- Sn3GeSe4, freestanding sheet: revTPSS (remark: doubtful) electron affinity χ 3.39 eV
- Mg5ZnO6 (magnesium zinc oxide) (C2/m, monoclinic), (100) slab, film 19.0 angstroms in thickness: r²SCAN electron affinity χ 1.34 eV
- β-Ga2O3 (C2/m), (100) surface, 11.8 Å film: HSE06@PBE electron affinity χ 4.13 eV; vs lab value: electron affinity = 4 eV (single crystal, (100) face, photoemission spectroscopy)
- Al2SeS (P63mc, hexagonal), freestanding sheet, 1L nanosheet: r²SCAN+D4 electron affinity χ 3.92 eV
- In3P2As (Imm2, orthorhombic), (100) slab, film 6.3 angstroms in thickness: r²SCAN electron affinity χ 4.46 eV
- Mg2Cd2HgTeSe4 (C2, monoclinic), (100) slab, film 19.4 angstroms in thickness: optB88-vdW (remark: doubtful: the cells may differ in a second way, such as a distortion that only some of them made, so their differences needn't come from the stated change) electron affinity χ 4.86 eV
- GaS (gallium(II) sulfide), neutral Ga monovacancy in a sheet, 36 atoms/cell: GGA-PBE (remark: doubtful) electron affinity χ 6.02 eV
- In2SeS (R3m, rhombohedral), freestanding sheet, 1L nanosheet: rVV10 (remark: doubtful) electron affinity χ 4.75 eV
- TlGaSeTe (P4/mbm, tetragonal), (100) slab, film 8.5 angstroms in thickness: PW91 electron affinity χ 4.66 eV
- orthorhombic zinc dichloride, (010) slab, film 11.7 angstroms in thickness: GGA-PBEsol electron affinity χ 3.95 eV
- SrTe (strontium telluride), (110) thin film, ~9 Å thick, outermost Sr replaced by Ba: GGA-PBE electron affinity χ 2.37 eV
- Ge2SiN4 (P21/m), (010) surface, 7.6 Å film: PW91 electron affinity χ 4.99 eV
- alpha-quartz germania (P3221, trigonal), (0001) slab, film 5.7 angstroms in thickness: GGA-PBEsol electron affinity χ 6.23 eV
- zinc-blende GaSb (F-43m), (110) surface, 8.6 Å film: HSE electron affinity χ 3.71 eV; vs lab value: electron affinity = 4.06 eV (single crystal, (110) face, photoelectric threshold minus gap)
- hexagonal La2O3 (P-3m1), (10-11) surface, 8.9 Å film: GGA-PBEsol electron affinity χ 1.00 eV; vs lab value: La2O3 (P-3m1): electron affinity = 1.9 eV
- MgZnSe2 (R3m), (11-20) surface, 8.3 Å film: GGA-PBE electron affinity χ 3.74 eV
- BaHCl (barium hydride chloride), (100) thin film, thickness ≈ 9 Å: GGA-PBEsol electron affinity χ 1.30 eV
- KNaSe (F-43m), (110) surface, 12.9 Å film: HSE06@PBE electron affinity χ 1.96 eV
- InAlAsSb (P3m1, trigonal), (11-20) slab, film 13.0 angstroms in thickness: r²SCAN electron affinity χ 4.03 eV
- GaAl3Sb4 (R3m), (11-20) surface, 8.7 Å film: BLYP+D3 electron affinity χ 3.53 eV
- In3AsSb2 (Imm2, orthorhombic), (010) slab, film 20.3 angstroms in thickness: revTPSS electron affinity χ 4.37 eV
- CsCNO (Pnma), (010) surface, 9.6 Å film: HSE06@PBE electron affinity χ 0.89 eV
- MgZn3O4 (magnesium zinc oxide) (Cm, monoclinic), (010) slab, film 8.2 angstroms in thickness: GGA-PBE electron affinity χ 4.21 eV
- YAlO3 (yttrium orthoaluminate) (R-3c, rhombohedral), (11-20) slab, film 10.5 angstroms in thickness: HSE06@PBE electron affinity χ 2.03 eV